According to RPBE, the (0001) face of In2S3 (R-3c, #167) (8.8 Å thick) has an electron affinity of 4.87 eV.

At the RPBE level, GaPt (C2, #5) (remark: doubtful: the k-mesh, or the interpolation on it, may be too coarse) shows a density of states within about 0.4 eV of the Fermi level of 0.322 states/eV per atom.

At the r2SCAN+D4 level, the (001) face of alpha-cristobalite SiO2 (5.3 Å thick) shows a calculated smallest direct gap of 4.023 eV. In the lab, bulk SiO2 (P42/mnm) shows an optical gap of 8.75 eV (single crystal, 290 K, optical absorption threshold).

At the PBEsol level, Cu_Mg in B2 ScMg (1 out of 16) shows a density of states within about 0.4 eV of the Fermi level of 1.099 states/eV per atom.

At the PBEsol level, rhombohedral GeSe shows a shear modulus (Hill average) of 34.05 GPa, a Young's modulus (Hill average) of 83.82 GPa, an elastic constant C11 of 119.5 GPa, an elastic constant C12 of 27.21 GPa, an elastic constant C13 of 33.18 GPa and an elastic constant C33 of 61.06 GPa.

According to r2SCAN+D3(BJ), ReMo3S8 (Pmm2, #25) has a lattice constant a of 3.163 Å, a lattice constant b of 12.28 Å and a lattice constant c of 5.501 Å.

According to LDA, Hf4CN3 (Pm-3m) has a formation energy of -1.96 eV/atom.

According to r²SCAN, the (110) face of zinc blende GaP (9.7 Å thick) has an ionization potential of 5.56 eV. Experimentally, it has an ionisation energy of 5.98 eV (single crystal, (110) face, 1x1 surface).

According to LDA, the (010) surface of Pb3Sn2S5 (C2/m) (5.8 Å film) has an ionization potential of 4.58 eV.

According to revPBE+D3(BJ), neutral Al_In (site 1 of 2) in AlGa3In2N6 (P3m1, #156) (pure-element reservoirs, 36-atom supercell) (remark: doubtful: it includes the strain energy of another functional's geometry) has a formation energy of -3.07 eV.

At the PBE level, Y2ScIn3N6 (Pm) shows an electron effective mass of 0.29 m_e.

According to r²SCAN, the (010) face of PtIrSi2 (P21/m, #11) (5.3 Å thick) has a work function of 4.89 eV.